DFT results

trigonal Mg₂Sb₂Zn (space group P3m1, #156); optB88-vdW; volume: 25.3 Å³ per atom
cubic CaGaLi₂ (space group Fm-3m, #225); AM05; density of states within about 0.2 eV of the Fermi level: 0.719 states/eV per atom; mean Fermi velocity: 3.623 10⁵ m/s
WHfS2Te2 (space group P-3m1), -1.5% biaxial strain in the (0001) plane, other dimensions held; rev-vdW-DF2 (remark: doubtful); energy relative to the unstrained cell: 6.102 meV/atom
rhombohedral Cu₃KP₂Rb₂ (space group R-3m, #166); DFT (PBEsol); refractive index at 193 nm: 1.310; extinction coefficient at 193 nm: 1.456; long-wavelength refractive index (mean over directions): 2.652
orthorhombic B₂Mn₆Si (space group Immm, #71); LAK; density of states within about 0.4 eV of the Fermi level: 0.985 states/eV per atom
orthorhombic Al₅FeV₂ (space group Cmmm, #65); DFT (PBEsol); formation energy: -0.16 eV per atom
triclinic F₆MnSn (space group P-1, #2); r2SCAN meta-GGA; volume: 14.5 Å³ per atom [expt.: F6MnSn (R-3): volume 14.93 Å³/atom (diffraction)]
triclinic AsIO (space group P-1, #2); DFT-LDA (remark: doubtful: it includes the strain energy of another functional's geometry); formation energy: -0.93 eV per atom
rhombohedral As₂CuK₅ (space group R-3m, #166); DFT (PBEsol); elastic constant C33: 50.87 GPa; elastic constant C44: 3.26 GPa; Poisson's ratio (Hill average): 0.325
monoclinic As₃AuO₆ (space group P2/m, #10); HSE06 hybrid DFT; calculated smallest direct gap: 2.019 eV
rhombohedral HfN₂Ti (space group R-3m, #166), at 4 GPa; PET-MAD-S 1.6 (machine-learned potential); volume: 10.4 Å³ per atom
orthorhombic AuYZn (space group Pnma, #62); r2SCAN meta-GGA; density: 9.571 g/cm³; mean distance to the nearest neighbour: 2.747 Å; lattice constant a: 6.968 Å; lattice constant b: 4.508 Å; lattice constant c: 7.760 Å; mean distance from the Y site to its 16 nearest neighbours: 3.306 Å
MgSnS3 (space group R-3); HSE06+D3(BJ); calculated smallest direct gap: 2.583 eV
MnAuPd (space group I4mm); DFT (PBEsol) (remark: not the ground state); volume: 15.2 Å³ per atom
InGa2Al3N6 (space group P3m1); GW (G0W0 from PBE); calculated smallest direct gap: 2.326 eV
monoclinic Ca₂O₈V₃ (space group C2/m, #12), +0.75% biaxial strain in the (001) plane; HSE06 hybrid DFT; largest spin moment on one atom: 0.851 μB; energy relative to the unstrained cell: 0.756 meV/atom; mean in-plane stress, positive in tension: 1.308 GPa
tetragonal AsO₈Sc₂V (space group I-4, #82), +2% uniaxial strain along [001], other dimensions held; DSH; calculated smallest direct gap: 5.480 eV
SrAg2SnS4 (space group I222), -2.4% uniaxial strain along [010]; HSE06 hybrid DFT; lattice constant a: 6.929 Å; lattice constant b: 7.044 Å; lattice constant c: 7.899 Å; density: 4.741 g/cm³; mean distance to the nearest neighbour: 2.520 Å; shortest distance from Sr to its first shell of neighbours: 3.228 Å
antiperovskite Ca₃OSn, +0.75% uniaxial strain along [111]; DFT-LDA; energy relative to the unstrained cell: 0.437 meV/atom; uniaxial stress, positive in tension: 1.006 GPa
rhombohedral Co₂Ni₂Pd₃ (space group R3m, #160); SevenNet-l3i5 (machine-learned potential) (remark: without LO-TO splitting); highest zone-center phonon frequency: 338 cm⁻¹
hexagonal As₂Sc₃Se (space group P6₃/mmc, #194); PET-OMat-S (machine-learned potential) (remark: without LO-TO splitting); highest zone-center phonon frequency: 274 cm⁻¹
Y3Zn2In3 (space group P-62m); optPBE-vdW; density of states within about 0.2 eV of the Fermi level: 0.616 states/eV per atom
rhombohedral Cd₂Hg₂MgS₅ (space group R3m, #160), at 4 GPa; DFT (PBEsol); mean electron effective mass: 0.08 electron masses
cubic MoNiW₂ (space group Fm-3m, #225); DFT-LDA; calculated band gap: 0.00 eV
Sr3Al2SnGe (space group Imm2); PET-OMat-S (machine-learned potential); shear modulus (Hill average): 26.52 GPa; Young's modulus (Hill average): 64.41 GPa; Poisson's ratio (Hill average): 0.214; longitudinal speed of sound in a polycrystal: 4.292 km/s; transverse speed of sound in a polycrystal: 2.588 km/s; elastic Debye temperature: 272.8 K
tetragonal AgInSr₆ (space group I4/mmm, #139), -1.5% uniaxial strain along [110]; r2SCAN meta-GGA; volume: 43.4 Å³ per atom
trigonal Ca₂H₂O₃ (space group P-3m1, #164), -0.8% uniaxial strain along [11-20]; rev-vdW-DF2; onset of strong absorption (10 per μm): 5.004 eV; reflectance at 589 nm: 8.292 %; refractive index at 589 nm: 1.809; extinction coefficient at 589 nm: 0.000; refractive index at 193 nm: 1.891; extinction coefficient at 193 nm: 0.431
orthorhombic Se₅V₂ (space group Pmmn, #59); rVV10; volume: 29.0 Å³ per atom
tetragonal CuMo₈ (space group I4/mmm, #139); SG4; density of states within about 0.2 eV of the Fermi level: 0.780 states/eV per atom
tetragonal AgCuO₄Se (space group I-4, #82); rVV10; volume: 14.6 Å³ per atom
rhombohedral AlGa₄NSb₄ (space group R3m, #160); DFT-LDA; density of states within about 0.2 eV of the Fermi level: 0.124 states/eV per atom
monoclinic CeP₄Rh₄Y₃ (space group C2, #5), +2% biaxial strain in the (001) plane; PET-OMat-S (machine-learned potential); volume: 19.2 Å³ per atom